Calculated properties

orthorhombic Ga4BPAs4 (space group #44), (100) plane strained biaxially by +2% / GFN1-xTB (tight binding) / volume per atom: 21.9 Å³ per atom
LaPtSnSi (space group Cmcm) / r2SCAN / volume per atom: 22.6 Å³ per atom
Ti2ZnN MAX phase / optB88-vdW / volume per atom: 13.2 Å³ per atom
LaFBr2 (space group P63/mmc) / HSE06+D3 / volume per atom: 27.4 Å³ per atom
tetragonal AgLiIn2Te4 (space group #82) / r2SCAN / volume per atom: 33.7 Å³ per atom
orthorhombic Y2NiPdAs2 (space group #26), [010] axis strained uniaxially by -0.8% / PET-OMAD-S (machine-learned potential) / volume per atom: 18.7 Å³ per atom
rhombohedral CoPt4 (space group #166), ferromagnetic alignment / SOGGA / volume per atom: 14.1 Å³ per atom
trigonal ZrNbSe2Te2 (space group #164) / r2SCAN+rVV10 / volume per atom: 26.1 Å³ per atom
orthorhombic Hf3Sn (space group #63) / PBEsol / volume per atom: 20.9 Å³ per atom
monoclinic Ca2Pt2GaSn3 (space group #8), under 0.5 GPa pressure / PET-OMAD-S (machine-learned potential) / volume per atom: 21.2 Å³ per atom
tetragonal SrRh4P3 (space group #123) / r2SCAN / volume per atom: 16.7 Å³ per atom
BaBi (space group P-6m2) / PBEsol / volume per atom: 43.9 Å³ per atom
K3Ag3SbAs (space group R3m), at 4.5 GPa / rVV10 / volume per atom: 25.9 Å³ per atom
TaW4Mo4 (space group I4/mmm) / LDA / volume per atom: 15.5 Å³ per atom
VNiSi (space group P-62m) / PBEsol (remark: not the ground state) / volume per atom: 11.9 Å³ per atom
monoclinic Pd4In3Sn3 (space group #6) / PET-OMat-S (machine-learned potential) / volume per atom: 21.2 Å³ per atom
hexagonal W2Zr3N5 (space group #187) / r2SCAN / volume per atom: 11.4 Å³ per atom
FePt6Ni (space group P4/mmm) / MACE-MPA-0 (machine-learned potential) / volume per atom: 14.8 Å³ per atom
orthorhombic Ga2AlB2As5 (space group #44) / PBEsol / volume per atom: 18.7 Å³ per atom
monoclinic Sn4Ge2Se3Te3 (space group #10), (001) plane strained biaxially by -0.5% / LDA / volume per atom: 26.2 Å³ per atom
tetragonal V4Mo3Rh (space group #123) / PBEsol / volume per atom: 13.9 Å³ per atom
tetragonal SrMg2Ir4Si4 (space group #121) / PBEsol / volume per atom: 17.8 Å³ per atom
rhombohedral InGa6P3Sb4 (space group #160) / N12 / volume per atom: 25.4 Å³ per atom
tetragonal lanthanum phosphate (space group #88) / r2SCAN / volume per atom: 12.3 Å³ per atom [observed: LaPO4 (P21/c): volume = 12.66 Å³/atom (diffraction)]